Calculated properties

## Rh6ScSiAs3 in P-6m2
r2SCAN meta-GGA results
shear modulus: 69 GPa
tensile modulus: 187 GPa

## RbKU2O6 in Fm-3m
r2SCAN meta-GGA results
shear modulus: 74 GPa
tensile modulus: 189 GPa

## (1 0 1) Sn2CoPr surface in P2_1/m
r2SCAN meta-GGA results
E_surf: 0.95 J/m^2

## Li4MgPd4Ga in Cmmm
r2SCAN meta-GGA results
enthalpy of formation: -0.51 eV per atom

## Bi4Ge5BO17F in P1
r²SCANh results
enthalpy of formation: -1.75 eV per atom

## InAu5Mn in Cm
r2SCAN meta-GGA results
magnetic moment: 0.63 μB per atom

## Cr2FeS4 in C2/m
r2SCAN meta-GGA results
enthalpy of formation: -0.90 eV per atom
expt.: Cr2FeS4 (Fd-3m): formation enthalpy -488 kJ/mol (at 298 K, by galvanic cell measurements)

## Sb2TeSe2 in P-3c1
r²SCAN+D4 results
incompressibility: 26 GPa

## monoclinic GaTe in C2/m
HSE06+D3 results
atomic volume: 28.5 Å^3/atom
expt.: volume 29.94 Å³/atom (diffraction)

## (2 1 -1) Ir3Co2 surface in C2/m
r2SCAN meta-GGA results
ΔE_F* (r2SCAN): -0.31 eV

## Al4Sb2Te3 in Imm2
HSE06 hybrid DFT results
calculated smallest direct gap: 1.62 eV
bandgap calculated with spin–orbit coupling (SOC): 1.50 eV

## Sc23AuSe24S24 in P1
r2SCAN meta-GGA results
density: 4.14 g cm⁻³
energy relative to the most stable decomposition products: 90 meV/atom
atomization energy per atom: 4.77 eV per atom

## Sn3Ti6C4 in P-6m2
r2SCAN meta-GGA results
enthalpy of formation: -0.79 eV per atom

## zinc-blende AlP in F-43m
HSE06 hybrid DFT results
calculated smallest direct gap: 4.21 eV
expt.: smallest direct gap 3.6 eV (cubic, 4.2 K, at Γ point)

## Sr3SiO5 in P4/ncc
r²SCAN+rVV10 results
incompressibility: 70 GPa

## IrMg24N15 in R-3
HSEsol results
atomic volume: 12.5 Å^3/atom

## Nb2CeCaO8 in C2
r2SCAN meta-GGA results
enthalpy of formation: -3.26 eV per atom

## (0 0 1) NbAgO3 surface in P2_1/c, against: water
r2SCAN meta-GGA results
remark: about 1.1 eV more on a face of like energy
semilocal ionization energy: 6.72 eV
electron affinity (semilocal DFT): 4.79 eV

## Al5Cu2Li3S10 in I-42d
r2SCAN meta-GGA results
remark: or more
largest principal effective mass of holes: 50 m_0

## TaNa3Te4 in Pmn2_1
r²SCAN+rVV10 results
incompressibility: 16 GPa

## (0 0 1) NbTi2Cl3 surface in C2/m
r²SCAN+D4 results
E_surf: 0.11 J/m^2

## Mg11Sc4Si in P-6m2
r2SCAN meta-GGA results
atomic volume: 22.7 Å^3/atom

## (1 0 2) Ba2AsF surface in I-42d
HSE06, as a correction to r²SCAN+rVV10 results
remark: about 0.6 eV less on a face of like energy
IP (HSE06): 2.56 eV
electron affinity χ of the lowest-energy surface calculated with HSE06: 1.22 eV

## CsLuO2 in R-3m
r2SCAN meta-GGA results
density: 7.98 g cm⁻³
energy relative to the most stable decomposition products: 9 meV/atom
atomization energy per atom: 5.53 eV per atom
expt.: CsLuO2 (phase not stated): density 7.8 g/cm³

## Mn8Ga2Al7Sn in P4/nmm
r2SCAN meta-GGA results
Wulff-averaged surface energy: 0.62 J/m^2
surface area fraction of the dominant form on the equilibrium crystal shape: 72 %
equilibrium crystal shape (ECS) flatness: 5.03
elongation of the equilibrium morphology: 1
sphericity of the Wulff shape: 0.62
formation energy at a particle size of 5 nm: -0.142 eV per atom

## Hf13Eu4N21 in C2/m
r2SCAN meta-GGA results
remark: the magnetic order is undecided
magnetic moment: 0.02 μB per atom

## (0001) Co4FeMn3Sb2 surface in R-3m
r2SCAN meta-GGA results
E_surf: 1.53 J/m^2

## Li2Ni2S3O12 in Cc
r²SCAN+U results
enthalpy of formation: -1.73 eV per atom

## NiZnK2O4 in P2/c, element: O
r2SCAN meta-GGA results
E_f(V_O) at the surface: 1.01 eV

## (1 1 2) Sn2Ag15P15N32 surface in I-4
r2SCAN meta-GGA results
remark: perhaps lowered by a distortion
E_surf: 1.39 J/m^2

## Ca2Rb3Br7 in I4/mmm
HSE06 hybrid DFT results
calculated E_gap: 5.33 eV

## Nb8Rb3O12 in I4mm
r2SCAN meta-GGA results
density: 5.77 g cm⁻³
energy relative to the most stable decomposition products: 64 meV/atom
atomization energy per atom: 6.13 eV per atom
N(EF): 0.20 per eV per atom